| Crystal | Symmetry | System | observed | Functional | Remark | Result |
|---|---|---|---|---|---|---|
| rhombohedral ordered Hg0.25Zn0.75Se0.75Te0.25 | R3m | - | - | GGA-PBEsol | without LO-TO splitting | top optical phonon 230 cm-1 |
| cubic MgLu2O4 | Fd-3m | - | - | HSE06+BSE | - | refractive index at 589 nm with excitons 1.940 |
| tetragonal Hf4AgCu | P4/mmm | - | - | r²SCAN | - | lattice constant a 3.182 Å; lattice constant c 11.55 Å; density 12.57 g/cm³; mean distance to the nearest neighbour 2.917 Å; mean distance from Cu to its 12 nearest neighbours 2.951 Å |
| CdZn3GeO6 | R3m | on the lattice of CdZn3SnO6 | - | PBEsol0+SOC | - | calculated band gap 2.0 eV |
| Sc2CuGa3 | P3m1 | - | - | PET-OMat-S (machine-learned potential) | - | volume 18 Å³/atom |
| SrAs2S4 | P1 | - | - | PET-OMAD-S (machine-learned potential) | - | volume 25 Å³/atom |
| cubic Ta2WRu | Fm-3m | - | - | r²SCAN | - | volume 16 Å³/atom |
| rhombohedral ordered SnS0.25Se0.25Te0.5 | R3m | - | - | optB88-vdW | - | volume 31 Å³/atom |
| monoclinic ordered AgGaS0.5Te1.5 | C2 | - | - | GGA-PBEsol | - | transverse speed of sound in a polycrystal 1.776 km/s; elastic Debye temperature 197.1 K |
| hexagonal Cs2NaP | P6_3/mmc | - | - | r²SCAN | - | volume 39 Å³/atom |
| ZnTe | F-43m | -1.2% uniaxial strain along [001] | unstrained ZnTe (F-43m): band gap = 2.26 eV | HSE06 | - | calculated band gap 2.2 eV |
| hexagonal AgV4GaC2 | P-6m2 | - | - | GGA-PBEsol | - | energy of formation -0.5 eV/atom |
| orthorhombic Co4CuAgAl2 | Cmmm | (001)-plane biaxial strain: +3% | - | r²SCAN | doubtful: two programs disagree under PBEsol | lattice constant b 7.409 Å |
| Al3InS4Se2 | Cm | - | - | RS-DDH | - | calculated band gap 3.8 eV |
| trigonal SrBeSbH | P3m1 | uniaxial ε_[0001] = +3%, ε⊥ = 0 | - | GGA-PBEsol | - | calculated band gap 1.4 eV |
| CaBiS2Br | C2/m | - | - | GGA-PBEsol | - | energy of formation -1.3 eV/atom |
| YPdAg4 | F-43m | - | - | GGA-PBEsol | - | density of states within about 0.2 eV of the Fermi level 0.614 states/eV per atom; shear modulus (Hill average) 39.18 GPa; Young's modulus (Hill average) 105.5 GPa; elastic constant C11 164.4 GPa; elastic constant C12 89.49 GPa; elastic constant C44 40.39 GPa |
| cubic Mo2Rh | Fd-3m | - | - | rev-vdW-DF2 | - | energy of formation 0.2 eV/atom |
| NiIr2 | P-3m1 | - | - | GGA-PBEsol | - | volume 13 Å³/atom |
| tetragonal CoNi3Ga4Ge4 | I-42m | - | - | PET-OMat-S (machine-learned potential) | - | volume 15 Å³/atom |
| hexagonal La3RhAl3Ge2 | P-62m | - | - | GGA-PBEsol | - | phonon-limited resistivity at 300 K 53 μΩ cm |
| monoclinic CuHg2AlSe3S | Cm | - | - | r²SCAN | doubtful: the gap is so narrow that the bands may be inverted | hole mass (harmonic mean over directions) 0.424 m_e |
| ZnHg3SSe2Te | Pmm2 | - | - | HSE06 | - | energy of formation -0.4 eV/atom |
| orthorhombic MgVO3 | Cmcm | - | - | rSCAN | - | largest spin moment on one atom 1.017 μB |